| crystal | symmetry | system | method | remark | result | experiment |
|---|---|---|---|---|---|---|
| PbO2 | C2/m | at 6 GPa | r2SCAN | - | largest Pb–ligand distance in the first coordination shell 2.294 Å; change in cell volume -13.94 % | - |
| La3P2Se | C2/m | - | LDA | - | DOS near E_F (about ±0.4 eV) 0.309 states/eV per atom | - |
| ordered Ga1.5Al0.5O3 | R-3 | - | r2SCAN+D3(BJ)-ATM | - | E_f -2.4 eV/atom | - |
| MgPb3SnS5 | R3m | - | PBEsol | - | compression modulus 63 GPa | - |
| Cd4STe3 | Pmm2 | - | PET-MAD-S 1.6 (machine-learned potential) | - | Voigt–Reuss–Hill shear modulus 13.08 GPa; E_Hill 35.52 GPa; Poisson's ratio from the Hill-averaged bulk and shear moduli 0.358; longitudinal wave velocity of the polycrystalline aggregate 3.270 km s⁻¹; transverse wave speed c_T in a polycrystalline solid 1.539 km s⁻¹; θ_D^el 161.6 K | - |
| InSnSe3 | P-31m | - | rVV10 | - | c33 33.85 GPa; c44 3.02 GPa; Poisson's ratio from the Hill-averaged bulk and shear moduli 0.347 | - |
| SiGeS2Se2 | Imma | - | r2SCAN+D3(BJ) | - | mean atomic volume 25 A^3/atom | - |
| HfAu4Ag | C2/m | - | vdW-DF2 | - | DOS near E_F (about ±0.2 eV) 0.576 states/eV per atom | - |
| Al4PAsSb2 | R3m | - | SOGGA11 | doubtful: the gap is so narrow that the bands may be crossed or inverted | calculated smallest direct gap 0.306 eV | - |
| YPdZnGe2 | I-4m2 | - | r2SCAN+SOC | - | E_f -0.7 eV/atom | - |
| HfSi (hafnium monosilicide) | Cmcm | - | r2SCAN | - | mean atomic volume 17 A^3/atom | HfSi (Pnma): volume = 16.97 Å³/atom (diffraction) |
| trigonal silver fulminate (AgNCO) | R-3 | - | r2SCAN+D3(BJ)-ATM | - | lowest ω_opt(Γ) (< 0 if imaginary) 22.39 cm^-1; one-third of the trace of the high-frequency dielectric tensor 3.587; static refractive index n(0) averaged over directions 1.894; Δn (n_e − n_o) 0.369 | - |
| AuGeAs | P3m1 | - | PET-OMat-S (machine-learned potential) | doubtful: it relaxed to a cell whose proportions differ from the given one's by over 8% | E_f 0.1 eV/atom | - |
| Fe9AlZn2 | P-3m1 | - | r2SCAN | - | mean atomic volume 12 A^3/atom | - |
| ordered In0.4Al0.6P | I-4m2 | at 3 gigapascals | r2SCAN | - | lowest ω_opt(Γ) (< 0 if imaginary) 58.80 cm^-1 | - |
| ScPt2Zn3 | P6/mmm | +0.5% equibiaxial strain in (0001) | PBEsol | - | lowest ω_opt(Γ) (< 0 if imaginary) 35.65 cm^-1 | - |
| CdZn3Se2Te2 | Cm | +3.6% biaxial strain parallel to (001), zero out-of-plane strain | PET-MAD-S 1.6+D3(BJ) (machine-learned potential) | without LO-TO splitting | ω_max(Γ) 188 cm^-1 | - |
| CuPt-ordered GaP0.5As0.5 | - | - | PBEsol on HSE06 bands + SOC | - | isotropically averaged electron mobility μ_e at 300 K 1583 cm2/V·s; 300 K electron mobility parallel to the basal plane 1803 cm2/V·s; electron mobility μ_e in the c direction at 300 K 1145 cm2/V·s; μ_p at 300 K (isotropic average) 466.6 cm2/V·s; hole mobility in the ab plane at 300 K 614.2 cm2/V·s; μ_h,c (300 K) 171.4 cm2/V·s | GaP0.5As0.5 (alloy, F-43m): electron mobility = 250 cm²/(V s) (single crystal, film, 1.5e+17 carriers per cm³, 300 K, epitaxial, n-type, Se, Te or Sn doped) |
| Ga2Al5P4Sb3 | R3m | - | PBEsol | without LO-TO splitting | ω_max(Γ) 434 cm^-1 | - |
| MgHgZnSe3 | P3m1 | -3% biaxial strain in the (11-20) plane, other dimensions held | PBEsol | without LO-TO splitting | ω_max(Γ) 317 cm^-1 | - |
| Ta2NbWRu2 | Cmmm | at 5 GPa | r2SCAN+SOC | - | mean atomic volume 16 A^3/atom | - |
| VSeTe | C2/m | - | HSE06 | - | net spin moment 0.4 Bohr magnetons per atom | - |
| IBr3Cl4 | Pm | - | rVV10 | - | mean atomic volume 33 A^3/atom | - |
| Cd4Zn4S7Se | P3m1 | - | DD-RSH-CAM | - | calculated smallest direct gap 2.285 eV | - |
| BaCu2P4 | I4/mmm | - | PBEsol | - | θ_D^el 311.6 K | - |
| SrZr2Pt2 | I4/mmm | - | PBEsol | - | DOS near E_F (about ±0.2 eV) 0.522 states/eV per atom; Voigt–Reuss–Hill shear modulus 40.65 GPa; E_Hill 108.4 GPa; c11 182.2 GPa; c12 73.21 GPa; c13 82.45 GPa | - |
| Zr6Mn2FeRh3 | Cmmm | - | HSE06 | - | mean atomic volume 17 A^3/atom | - |
| CuZn2AlS4 | I-42m | - | MN15 | - | calculated smallest direct gap 4.793 eV | - |
| K2MgZnF6 | Fm-3m | - | MS0 | doubtful: it includes the strain energy of another functional's geometry | E_f -3.0 eV/atom | - |
| BAs (boron arsenide) | R-3m | - | PET-OMat-S (machine-learned potential) | - | mean atomic volume 14 A^3/atom | BAs (F-43m): volume = 13.63 Å³/atom (diffraction) |
| ordered Mg0.5Hg0.5S | P-4m2 | at 4 gigapascals | PBEsol | - | change in cell volume -5.872 % | - |
| Ca2CdZnO4 | I-42m | - | PBEsol | - | D_calc 4.414 g/cm^3; mean nearest-neighbour distance 2.074 Å; a-axis lattice constant 5.214 Å; c-axis lattice parameter 8.910 Å; mean bond length between the Ca site and its 4 nearest neighbours 2.215 Å | - |